DFT results

With LAK, we obtain for thiogallate-type cadmium aluminum sulfide an average volume per atom of 23.4 Å^3/atom. When CdAl2S4 (I-4) is measured, the volume is 22.82 Å³/atom (diffraction).
Calculations on antiperovskite Gd3AlC (-1.2% biaxial strain in the (001) plane) with r²SCAN yield an average volume per atom of 23.6 Å^3/atom.